## rutile SnO2 in P42/mnm, +3.6% biaxial strain in the (110) plane
HSE06 results
computed band gap E_g: 2.0 eV
measured: unstrained SnO2 (P42/mnm): band gap = 3.59 eV

## CrRu in No. 221
WC results
DOS within ~0.4 eV of E_F: 1.463 states/eV per atom
spin polarization near E_F: 57.30 %
largest on-site spin moment: 1.643 μB

## MgBiSbF8 in Cm
vdW-DF2 results
orientationally averaged effective hole mass (harmonic average): 2.382 m0

## AlVO4 (aluminium vanadate) in No. 216, external pressure of 1.5 GPa
GW (G0W0@PBE) results
computed minimum vertical band gap: 6.838 eV

## Na4Br2IClF4 in No. 38
SevenNet-l3i5 (machine-learned potential) results
wavenumber of the lowest-lying optical phonon at the Brillouin zone centre (negative if imaginary): 38.44 1/cm

## TaNb5Ir2 in I4/mmm
PBEsol results
ΔE_f: -0.3 eV atom⁻¹

## Sc2CuO4 in No. 130
SevenNet-0 (machine-learned potential) results
remark: not the ground state
wavenumber of the lowest-lying optical phonon at the Brillouin zone centre (negative if imaginary): 123.8 1/cm

## Sn4Zn2S3Se3 in No. 156
HSE06 results
computed band gap E_g: 0.9 eV

## Pd5In in No. 189, lattice parameters set to Ag5In values
r2SCAN results
DOS within ~0.2 eV of E_F: 0.839 states/eV per atom
unscreened plasma energy averaged over polarisation directions: 4.252 eV
in-plane Drude plasma frequency: 4.452 eV
intraband plasma frequency ω_p (E ∥ c): 3.821 eV
mean ρ_0 × λ over crystal directions: 12.56 10⁻¹⁶ Ω m²
ab-plane ρ × λ: 11.16 10⁻¹⁶ Ω m²

## ZrTi2N3 in No. 187
PBEsol results
remark: without LO-TO splitting
highest phonon wavenumber at q = 0 (without LO–TO splitting): 693 1/cm

## AlB3PAs3 in No. 6
HSE06 results
computed band gap E_g: 0.4 eV

## SrLaNaSSe2 in No. 63, lattice parameters set to SrLaAgSSe2 values
r2SCAN results
computed minimum vertical band gap: 2.463 eV

## AgHg2GaSe2S2 in Cm
r2SCAN results
mean bond length between the Ga site and its 4 nearest neighbours: 2.383 Å

## KTl3F4 in No. 6
PBEsol results
bulk elastic modulus: 20 GPa

## B2AsP in No. 8
DD-r²SCANH results
computed band gap E_g: 1.8 eV

## β-hafnium molybdate in No. 15, biaxially strained by +2% in the (001) plane, cell otherwise fixed
PET-MAD-S 1.6 (machine-learned potential) results
wavenumber of the lowest-lying optical phonon at the Brillouin zone centre (negative if imaginary): 71.46 1/cm

## PbHg4Se4Te in I-4m2, on the lattice of CdHg4Se4Te
GW (G0W0@HSE06) results
computed band gap E_g: 0.6 eV

## beta-silicon nitride
LDA results
ΔE_f: -1.5 eV atom⁻¹
measured: formation enthalpy = -828 kJ/mol (powder, 298.15 K, fluorine combustion calorimetry)

## MgAg2Cu in I4/mmm, +1.2% biaxial strain in the (110) plane
r²SCAN+SOC results
DOS within ~0.2 eV of E_F: 0.284 states/eV per atom
average electron speed at the Fermi level: 12.63 10⁵ m/s
energy relative to the unstrained structure: 1.905 meV per atom
average of the two in-plane principal stresses (tension taken as positive): 1.721 GPa

## CdZnSnSe4 in No. 82
MACE-MPA-0 (machine-learned potential) results
ΔE_f: -0.5 eV atom⁻¹

## LiSr2CuBi2 in P-6m2
PET-MAD-S 1.6 (machine-learned potential) results
volume per atom: 29 Å3/atom

## RbBaHgAs in No. 216
HSE06 results
volume per atom: 34 Å3/atom

## RbZnSb in P-6m2
PBEsol results
m_e*: 0.05 m0

## beta-lead dioxide in No. 136, under biaxial strain of -1.2% in the (100) plane
LDA results
volume per atom: 14 Å3/atom
measured: unstrained PbO2 (P42/mnm): volume = 13.88 Å³/atom (diffraction)

## K3TaSe3S in No. 8
r2SCAN results
remark: doubtful
m_e*: 2.46 m0

## MgHf2B6 in No. 191
PET-MAD-S 1.6 (machine-learned potential) results
Voigt–Reuss–Hill shear modulus: 155.5 GPa
VRH-averaged elastic modulus E: 356.9 GPa
C11: 396.4 GPa
C12: 80.23 GPa
C13: 61.01 GPa
C33: 331.5 GPa

## HfMoS3Te in No. 156, external pressure of 1 GPa
rVV10 results
volume per atom: 21 Å3/atom

## Ti2Fe3P2 in No. 160
r²SCAN0+SOC results
volume per atom: 12 Å3/atom

## TaMoAs2 in No. 44, under biaxial strain of +1% in the (100) plane
SCAN+rVV10 results
DOS within ~0.2 eV of E_F: 0.340 states/eV per atom
average electron speed at the Fermi level: 4.991 10⁵ m/s
energy relative to the unstrained structure: 3.314 meV per atom
average of the two in-plane principal stresses (tension taken as positive): 3.238 GPa

## ZnHgS2 in Pmn21, +0.75% biaxial strain in the (001) plane
PBEsol results
remark: without LO-TO splitting
highest phonon wavenumber at q = 0 (without LO–TO splitting): 319 1/cm

## K2AgSb in Cmcm
HSE06 results
volume per atom: 35 Å3/atom
measured: K2AgSb (C2221): volume = 33.97 Å³/atom (diffraction)

## GaCl2Br in No. 12, external pressure of 1.5 GPa
sX-LDA results
computed minimum vertical band gap: 4.568 eV